Simulation summary

Pt8AgAu (P2/m) by OFR2 => mean atomic volume 15.4 Å3/atom
SnO2 (Pnma) by DFT (PBEsol) => mean atomic volume 13.3 Å3/atom; vs experiment: SnO2 (P42/mnm): volume 11.97 Å³/atom (diffraction)
TaMoRhPt (Pmmm) by PET-OMat-S (machine-learned potential) => formation energy from the elements -0.46 eV atom⁻¹
PbGe (P3m1) by hybrid DFT (HSE06) => density of states N(E) averaged over approximately E_F ± 0.2 eV 0.334 states/eV per atom
K2MnH5 (P4/mmm) by DFT (PBEsol) (remark: not the ground state) => mean atomic volume 15.2 Å3/atom
MgHgSi2As4 (I-4) by optPBE-vdW => formation energy from the elements -0.13 eV atom⁻¹
Hf3AgCu2 (P4/mmm) by DFT (r2SCAN) => formation energy from the elements -0.01 eV atom⁻¹
SrSn4Se2S3 (Imm2) by vdW-DF2 => mean atomic volume 29.6 Å3/atom
ScIn2N3 (Cmc21) by PET-OMAD-S+D3(BJ) (machine-learned potential) => bulk elastic modulus 143 GPa
TiHf2B6 (P6/mmm) by DFT (PBEsol) => calculated E_g 0.00 eV
Rh2CdIn3 (Fmmm) by DFT (PBEsol) => mean atomic volume 20.6 Å3/atom
Pb4ZnS3Se2 (R3m) by DFT (PBEsol) => formation energy from the elements -0.50 eV atom⁻¹
CSe2 (Cmce) by rVV10 (remark: without LO-TO splitting) => highest Γ-point phonon frequency 1233 cm⁻¹
Y2Ta2GeSi (P4mm) by DFT (PBEsol) (remark: doubtful) => Drude plasma frequency for light polarized in the basal plane 3.159 eV
Cu2ZnSiS2Se2 (Fmm2) by rev-vdW-DF2 => conduction-band effective mass 0.14 m_0
Zr2InN (R-3m) by MACE-MPA-0 (machine-learned potential) => frequency of the lowest Γ-point optical mode (negative values denote imaginary frequencies) 86.58 cm⁻¹